Calculated properties

[PET-OMat-S (machine-learned potential)] Fe₂CoPt₂ in I4mm: stiffness matrix element C44 = 90.46 GPa, VRH Poisson's ratio = 0.352, longitudinal wave velocity of the polycrystalline aggregate = 4.426 km s⁻¹, isotropic aggregate VS = 2.114 km s⁻¹, elastic-constant Debye temperature TD = 298.1 K
[DFT (PBE)] rock-salt titanium carbide: stiffness matrix element C44 = 168.3 GPa, VRH Poisson's ratio = 0.213, longitudinal wave velocity of the polycrystalline aggregate = 10.02 km s⁻¹, isotropic aggregate VS = 6.050 km s⁻¹, elastic-constant Debye temperature TD = 919.1 K [observed: C44 = 175 GPa (NaCl structure), Poisson's ratio = 0.19, longitudinal speed of sound = 10.09 km/s (ceramic, 96% dense, pulse-echo ultrasonic), transverse speed of sound = 6.1 km/s (ceramic, 96% dense, pulse-echo ultrasonic), Debye temperature = 929 K (300 K)]